## Ba₂ZnMoO₆(210) surface (No. 225)
r2SCAN+rVV10 results
surface energy γ: 1.24 J/m^2

## Fe₃Co₄Ga (No. 123)
r2SCAN+DMFT at 600 K with a fixed double counting results
DMFT luminous transmittance of a 10 nm thick metallic film: 22 %
band gap in the paramagnetic state (DMFT optics): 0.0 eV
conductivity spectral weight from 0 to 0.5 eV in DMFT, normalised to its band-theory value: 51 %
α(5000 nm) from DMFT: 25.6 per μm
DMFT-calculated reflectivity R at λ = 5000 nm: 82 %
DMFT solar absorptance of a flat surface: 33.6 %

## In₂SnS (No. 122)
r²SCAN results
remark: without scattering by electrons
aa component of the lattice thermal conductivity tensor at room temperature (BTE with r2SCAN force constants): 4.42 W/(m·K)
phonon thermal conductivity along b at room temperature from r²SCAN Boltzmann transport calculations: 4.42 W/(m·K)
κL along c at room temperature (r2SCAN-BTE): 4.13 W/(m·K)
κL (avg., isotopically pure, 300 K, r2SCAN-BTE): 4.36 W/(m·K)
max. principal κL (300 K, BTE, r2SCAN): 4.42 W/(m·K)

## Föppl-structure Li₂O₂(0001) surface
r²SCAN results
surface energy γ: 0.97 J/m^2

## ilmenite LiNbO₃(0001) surface
r²SCAN results
valence band maximum below the vacuum level: 7.01 eV

## SrSb₃ (No. 12)
r²SCAN results
formation energy per atom: -0.61 eV/atom

## β-Nb2N (P-31m), wavelength: 747, thickness: 10
r2SCAN+rVV10, from the optical spectrum results
intraband plasma energy ħω_p: 3.92 eV

## ScIn₂Te₄ (No. 166)
r2SCAN+rVV10 results
formation energy per atom: -0.71 eV/atom

## jimboite (Mn₃(BO₃)₂)
r2SCAN+U results
remark: the magnetic order is undecided
magnetic moment per atom: 0.00 μB/atom

## SnGeO₄ (No. 109)
r2SCAN+rVV10 results
calculated band-gap energy: 1.97 eV

## DyTh₃Pd₁₂ (No. 164)
r²SCAN results
bulk elastic modulus: 148 GPa

## Sc₄Ga₄O₁₁ (No. 1)
phonons at Γ and the response to a field (r2SCAN) results
zero-frequency dielectric constant ε(0) given to AMSET: 25.5
effective polar optical phonon energy: 69 meV

## PbS2 (Fd-3m)
r²SCAN results
aa component of the lattice thermal conductivity tensor at room temperature (BTE with r2SCAN force constants): 2.93 W/(m·K)
phonon thermal conductivity along b at room temperature from r²SCAN Boltzmann transport calculations: 2.93 W/(m·K)
κL along c at room temperature (r2SCAN-BTE): 2.93 W/(m·K)
MFP below which phonons contribute 50% of κ_lat at room temperature (r²SCAN, BTE): 38.4 nm
κL (avg., isotopically pure, 300 K, r2SCAN-BTE): 2.93 W/(m·K)
r2SCAN BTE 4ph share of heat-carrying phonon scattering at room temperature: 7.5 %

## Pd₆Au₅Ge (No. 71)
r²SCAN results
magnetic moment per atom: 0.00 μB/atom

## Zn3BeO4 (I-42m)
a calculation of effective masses (r2SCAN on HSE06's structure, without spin-orbit coupling) results
splitting between the top two valence bands at the VBM: 0.00 eV

## Cu₂ZnSnS₄ (No. 31)
HSE results
low-frequency dielectric constant: 8.9

## PtSbS (No. 198)
r²SCAN results
D_calc: 9.51 g/cm3
cohesive energy per atom: 4.17 eV/atom
density of states at the Fermi level: 0.42 per eV per atom

## W2Si (I4/mcm), spin-orbit: if heavy
Eliashberg theory (on r2SCAN's linear response, with PBEsol's spin-orbit correction) results
superconducting critical temperature Tc (isotropic Migdal–Eliashberg, r2SCAN, with any spin–orbit coupling correction): 2.7 K
r2SCAN superconducting critical temperature from the anisotropic Eliashberg equations with any spin–orbit coupling (SOC) correction applied: 2.8 K
EPC constant λ (r2SCAN, SOC-corrected where applicable): 0.59
logarithmic moment ω_log of the Eliashberg spectral function at the r2SCAN level, after any spin-orbit correction: 16.7 meV
linear specific heat coefficient γel (r2SCAN, incl. any SOC correction): 6.00 mJ/(mol K²)
clean-limit λL (r2SCAN, SOC-corrected where applicable): 46 nm

## Mg₂CrNb₂O₈ (No. 15)
r2SCANh results
largest atomic magnetic moment: 3.04 μB
net magnetization: 0.00 T
lowest energy among non-FM spin configurations, referenced to FM: -19 meV per magnetic atom

## KAlTi₃O₈ (No. 8)
r²SCAN results
modulus of rigidity (G): 56 GPa
modulus of elasticity: 149 GPa

## ScHf₅N₆ (No. 12)
r²SCAN results
magnetic moment per atom: 0.00 μB/atom

## Ba₂YCu₃O₇ (No. 47)
r2SCAN+rVV10 results
bulk elastic modulus: 134 GPa
measured: bulk modulus = 114.8 GPa (single crystal, high-pressure X-ray diffraction)

## La₂SnTe (No. 141), temperature: 300, grain: 20, mass of: Te, mass: 79.0
Boltzmann equation in the hybrid HSE06, with Te's mass set to 79 results
remark: without scattering by electrons; metallic, and in good metals electrons carry most of the heat; the lattice part leaves out scattering by electrons, so may be too high
lattice thermal conductivity along the b axis at room temperature from the Boltzmann transport equation in HSE06 with the atomic mass of one element changed: 16.97 W/(m·K)
κ_lat,c (300 K, BTE, HSE06, mass substitution on one element): 11.12 W/(m·K)
HSE06 mean phonon thermal conductivity κph from the Boltzmann transport equation for 20 nm grains at room temperature with the mass of one atomic species altered: 4.22 W/(m·K)

## cubic Sc₃In
r²SCAN results
cell volume per atom: 23.2 A^3/atom
measured: Sc3In (P63/mmc): volume = 23.13 Å³/atom (diffraction)